Simulation summary

We ran r²SCAN on Si2CO6 in C2, No. 5 (+2% uniaxial strain along [010]) and found that its theoretical energy gap is 6.72 eV.
When Mn6ZnSnC2 in P4/mmm (+2.4% uniaxial strain along [100]) is calculated with MACE-MPA-0 (machine-learned potential), the atomic volume is 12.1 Å^3/atom.
In the lab, TaB2 (P6/mmm) shows a volume of 8.81 Å³/atom (diffraction). When AlB2-type TaB2 in P6/mmm is calculated with WC, the atomic volume is 9.1 Å^3/atom.
When CsNaCl2 in Cmcm is calculated with r²SCAN, the E_f is -2.15 eV atom⁻¹.
When Nb5TaP6 in Imm2, No. 44 (+2.4% biaxial strain in the (010) plane, other dimensions held) is calculated with optB88-vdW, the theoretical energy gap is 0.00 eV.
We ran GGA-PBE on a two-dimensional (2D) nanosheet of platinum(IV) selenide (+2.4% uniaxial strain in its plane, at right angles to a shortest lattice vector) and found that its electron affinity is 4.44 eV.
When ordered Sn0.4Ge0.6S in C2/m, No. 12 is calculated with GGA-PBE, the E_f is -0.28 eV atom⁻¹.
Measurements on unstrained PbS (Fm-3m) find a volume of 25.86 Å³/atom (120 K, diffraction). When galena (lead monosulfide) (+2.4% uniaxial strain along [001]) is calculated with PET-OMat-S (machine-learned potential), the atomic volume is 27.6 Å^3/atom.
We ran revPBE on PbSrRu2O6 in Amm2 and found that its density of electronic states g(E) within roughly 0.2 eV on either side of the Fermi level is 0.670 states/eV per atom.
When In2BSb3 in Imm2, No. 44 (-1.2% uniaxial strain along [001]) is calculated with PBE+D3(BJ), the density of electronic states g(E) within roughly 0.2 eV on either side of the Fermi level is 0.082 states/eV per atom, the energy relative to the unstrained structure is 0.695 meV/atom and the σ (uniaxial, tension positive) is -0.670 GPa.
We ran PET-OMat-S (machine-learned potential) on TaNb4N5 in C2/m and found that its atomic volume is 11.1 Å^3/atom.
We ran MACE-MPA-0 (machine-learned potential) on Rh2Ag3LiO6 in C2/m, No. 12 and found that its E_f is -0.83 eV atom⁻¹.